hexagonal Ba3BiCrO3 (P6_3/m) by r2SCAN => formation energy per atom -2.31 eV atom⁻¹
KBa2OsO6 (P21/c) by r2SCAN => ρ 6.14 g/cm³, decomposition energy ΔEd (compound minus competing phases) 1 meV atom⁻¹, cohesive energy 5.13 eV atom⁻¹, electronic density of states at the Fermi level N(EF) 0.27 per eV per atom
Heusler Fe2TiGe by PBE => magnetic moment 0.00 μB per atom
tetragonal Tl4Ni3Cl10 (I4/mmm) by r2SCAN+U+rVV10 => volume per atom 23.6 Å³/atom
monoclinic NaBeCrF5 (C2/c) by r2SCAN+U => largest atomic magnetic moment 3.07 μB, saturation magnetization 0.00 T, energy of the lowest non-ferromagnetic order relative to the ferromagnetic state -1 meV per magnetic atom
rhombohedral potassium iodate (R3) by r2SCAN => volume per atom 17.8 Å³/atom; vs experiment: KIO3 (P1): volume = 17.78 Å³/atom (diffraction)
rhombohedral LaRhH6 (R-3m) by r2SCAN => ρ 5.37 g/cm³, cohesive energy 3.38 eV atom⁻¹
zinc-blende cobalt(II) oxide, element: Co by PBEsol+U+V => mean U_LR 7.31 eV, linear-response inter-site V averaged over the ligands 1.04 eV, d character of the VBM (PBEsol+U+V) 32 %